## antifluorite Mg2Sn (Fm-3m), at 1.5 GPa
DFT-r2SCAN results
remark: doubtful: the gap is so narrow that the bands may be inverted
m$_{e}$*: 0.21 m₀
experiment: Mg2Sn (Fm-3m) at ambient pressure: electron mass = 1.2 m_e (density-of-states mass)

## TiWO$_{4}$ (Cmmm), pressure: 4 GPa
DFT-PBEsol results
largest W–ligand distance in the first coordination shell: 2.007 angstrom
ΔV/V: -1.493 %

## AgFe (P4/mmm)
DFT-PBE results
lowest Γ-point phonon frequency excluding acoustic modes (imaginary reported as negative): 141.4 cm⁻¹

## hessite (Ag$_{2}$Te), (010) in-plane biaxial strain of +0.8%
DFT-r2SCAN results
largest Te–ligand distance in the first coordination shell: 3.180 angstrom
perpendicular strain ε$_{⊥}$ along the (010) normal: -0.888 %

## ordered Sn$_{0.25}$Si$_{0.25}$Ge$_{0.5}$ (P3m1), P3m1 site ordering, fraction of unlike pairs = 33%
DFT-PBE results
total energy minus that of the P3m1 configuration in which 17% of pairs are unlike: 0.650 meV/atom

## RuZrSr$_{2}$O$_{6}$ (P4/mmm)
LAK results
remark: not the ground state; doubtful
largest local magnetic moment (spin contribution): 1.502 μ_B

## CrMo$_{3}$N$_{4}$ (P2/m), (001) in-plane biaxial strain of +3%
revPBE results
remark: doubtful
electronic DOS in a window of about ±0.2 eV centered on the Fermi energy: 0.551 states/eV per atom

## Fe$_{2}$KCs$_{2}$O$_{4}$ (Cc)
PBE+U results
formation energy from the elements: -1.49 eV/atom

## RhCo2Ni (Pmm2)
vdW-DF-C09 results
cell volume per atom: 11.4 Å³/atom

## ordered Zr$_{0.5}$Ti$_{0.5}$O$_{2}$ (Cmmm), (100) in-plane biaxial strain of -2.4%
GW (G₀W₀@PBEsol) results
computed VBM–CBM gap: 3.67 eV
experiment: unstrained Zr0.5Ti0.5O2 (alloy, Pbcn): band gap = 3.65 eV (diffuse reflectance at room temperature)

## MnOsO$_{4}$ (Cmmm)
PET-OMat-S (machine-learned potential) results
remark: doubtful: it relaxed to a cell whose proportions differ from the given one's by over 8%
bulk modulus K: 122 GPa

## In2BSb3 (Imm2)
DFT-PBEsol results
cell volume per atom: 28.1 Å³/atom